DFT results

| crystal | space group | case | functional | result | measured |
|---|---|---|---|---|---|
| tetragonal In2BiAs | No. 115 | - | DFT-PBEsol | elastic constant C44 21.47 GPa; Poisson's ratio (Hill average) 0.325; longitudinal speed of sound in a polycrystal 3.217 km/s; transverse speed of sound in a polycrystal 1.639 km/s; elastic Debye temperature 170.7 K | - |
| hexagonal AuCu5 | No. 189 | - | PET-MAD-S 1.6 (machine-learned potential) | elastic constant C44 39.04 GPa; Poisson's ratio (Hill average) 0.356; longitudinal speed of sound in a polycrystal 4.160 km/s; transverse speed of sound in a polycrystal 1.966 km/s; elastic Debye temperature 283.1 K | - |
| hexagonal NbCrP | No. 189 | - | MACE-MPA-0 (machine-learned potential) | elastic constant C44 139.6 GPa; Poisson's ratio (Hill average) 0.321; longitudinal speed of sound in a polycrystal 7.492 km/s; transverse speed of sound in a polycrystal 3.851 km/s; elastic Debye temperature 542.2 K | - |
| tetragonal K2CdH4 | No. 139 | on the lattice of K2MgH4 | SevenNet-0 (machine-learned potential) | elastic constant C44 20.42 GPa; Poisson's ratio (Hill average) 0.267; longitudinal speed of sound in a polycrystal 4.176 km/s; transverse speed of sound in a polycrystal 2.355 km/s; elastic Debye temperature 309.8 K | - |
| cubic yttrium pyrosilicate | No. 227 | - | DFT-PBEsol | elastic constant C44 137.7 GPa; Poisson's ratio (Hill average) 0.252; longitudinal speed of sound in a polycrystal 9.021 km/s; transverse speed of sound in a polycrystal 5.198 km/s; elastic Debye temperature 795.9 K | Y2Si2O7 (C2/m): Poisson's ratio 0.32 |
| rhombohedral CdHg2S2Se | No. 160 | - | PET-OMAD-S (machine-learned potential) | elastic constant C44 11.41 GPa; Poisson's ratio (Hill average) 0.386; longitudinal speed of sound in a polycrystal 3.255 km/s; transverse speed of sound in a polycrystal 1.403 km/s; elastic Debye temperature 158.9 K | - |
| hexagonal ZrCu2Si | No. 194 | - | MACE-MPA-0 (machine-learned potential) | elastic constant C44 71.86 GPa; Poisson's ratio (Hill average) 0.325; longitudinal speed of sound in a polycrystal 5.894 km/s; transverse speed of sound in a polycrystal 3.003 km/s; elastic Debye temperature 408.1 K | - |
| tetragonal MgHgSn2As4 | No. 82 | - | WC | elastic constant C44 28.88 GPa; Poisson's ratio (Hill average) 0.327; longitudinal speed of sound in a polycrystal 3.795 km/s; transverse speed of sound in a polycrystal 1.924 km/s; elastic Debye temperature 210.2 K | - |
| rhombohedral Cr3Ru4Zn | No. 166 | - | PET-OMat-S (machine-learned potential) | elastic constant C44 68.63 GPa; Poisson's ratio (Hill average) 0.336; longitudinal speed of sound in a polycrystal 5.803 km/s; transverse speed of sound in a polycrystal 2.883 km/s; elastic Debye temperature 406.8 K | - |
| BeZn4S3Se2 | R3m | - | MACE-MPA-0 (machine-learned potential) | elastic constant C44 26.56 GPa; Poisson's ratio (Hill average) 0.302; longitudinal speed of sound in a polycrystal 5.006 km/s; transverse speed of sound in a polycrystal 2.667 km/s; elastic Debye temperature 324.5 K | - |
| hexagonal Fe3GaGe2 | No. 191 | - | PET-OMat-S (machine-learned potential) | elastic constant C44 55.70 GPa; Poisson's ratio (Hill average) 0.250; longitudinal speed of sound in a polycrystal 5.589 km/s; transverse speed of sound in a polycrystal 3.226 km/s; elastic Debye temperature 437.5 K | - |
| CrVHfN3 | P3m1 | - | SevenNet-0 (machine-learned potential) | elastic constant C44 26.44 GPa; Poisson's ratio (Hill average) 0.434; longitudinal speed of sound in a polycrystal 5.653 km/s; transverse speed of sound in a polycrystal 1.935 km/s; elastic Debye temperature 306.8 K | - |
| tetragonal Ba2SnBi5 | No. 107 | - | PET-OMat-S (machine-learned potential) | elastic constant C44 12.30 GPa; Poisson's ratio (Hill average) 0.423; longitudinal speed of sound in a polycrystal 1.998 km/s; transverse speed of sound in a polycrystal 0.728 km/s; elastic Debye temperature 74.94 K | - |
| tetragonal TiWN | No. 129 | - | SevenNet-l3i5 (machine-learned potential) | elastic constant C44 122.0 GPa; Poisson's ratio (Hill average) 0.313; longitudinal speed of sound in a polycrystal 6.455 km/s; transverse speed of sound in a polycrystal 3.367 km/s; elastic Debye temperature 492.8 K | - |
| tetragonal CdSc2O4 | No. 111 | - | MACE-MPA-0 (machine-learned potential) | elastic constant C44 29.85 GPa; Poisson's ratio (Hill average) 0.346 | - |
| trigonal ZrTi2Pt3Si3 | No. 156 | - | PET-OMat-S+D3(BJ) (machine-learned potential) | elastic constant C44 64.17 GPa; Poisson's ratio (Hill average) 0.318; longitudinal speed of sound in a polycrystal 5.398 km/s; transverse speed of sound in a polycrystal 2.789 km/s; elastic Debye temperature 360.0 K | - |
| rhombohedral Ta2Mn3Co | No. 166 | - | SevenNet-0 (machine-learned potential) | elastic constant C44 27.58 GPa; Poisson's ratio (Hill average) 0.409; longitudinal speed of sound in a polycrystal 4.393 km/s; transverse speed of sound in a polycrystal 1.725 km/s; elastic Debye temperature 247.1 K | - |
| tetragonal LaCoAl6 | No. 123 | - | PET-OMat-S (machine-learned potential) | elastic constant C44 57.21 GPa; Poisson's ratio (Hill average) 0.236; longitudinal speed of sound in a polycrystal 6.208 km/s; transverse speed of sound in a polycrystal 3.650 km/s; elastic Debye temperature 453.6 K | - |
| rhombohedral Zn2SnGeO6 | No. 146 | - | SevenNet-l3i5 (machine-learned potential) | elastic constant C44 71.92 GPa; Poisson's ratio (Hill average) 0.307; longitudinal speed of sound in a polycrystal 6.665 km/s; transverse speed of sound in a polycrystal 3.517 km/s; elastic Debye temperature 528.7 K | - |
| Au4Ag4Pb | I4/mmm | - | MACE-MPA-0 (machine-learned potential) | elastic constant C44 23.90 GPa; Poisson's ratio (Hill average) 0.412; longitudinal speed of sound in a polycrystal 2.709 km/s; transverse speed of sound in a polycrystal 1.046 km/s; elastic Debye temperature 131.8 K | - |
| RhNi6Au | P4/mmm | - | PET-OMat-S (machine-learned potential) | elastic constant C44 106.4 GPa; Poisson's ratio (Hill average) 0.315; longitudinal speed of sound in a polycrystal 5.170 km/s; transverse speed of sound in a polycrystal 2.685 km/s; elastic Debye temperature 389.0 K | - |
| rhombohedral Mg2LaTaO6 | No. 146 | - | MACE-MPA-0 (machine-learned potential) | elastic constant C44 51.48 GPa; Poisson's ratio (Hill average) 0.289; longitudinal speed of sound in a polycrystal 5.607 km/s; transverse speed of sound in a polycrystal 3.055 km/s; elastic Debye temperature 437.1 K | - |
| hexagonal Nb4ZnSnC2 | No. 187 | - | PET-OMat-S (machine-learned potential) | elastic constant C44 90.33 GPa; Poisson's ratio (Hill average) 0.265; longitudinal speed of sound in a polycrystal 5.762 km/s; transverse speed of sound in a polycrystal 3.259 km/s; elastic Debye temperature 433.3 K | - |
| trigonal Co5Pd | No. 164 | - | PET-OMat-S (machine-learned potential) | elastic constant C44 76.18 GPa; Poisson's ratio (Hill average) 0.281; longitudinal speed of sound in a polycrystal 5.629 km/s; transverse speed of sound in a polycrystal 3.105 km/s; elastic Debye temperature 453.0 K | - |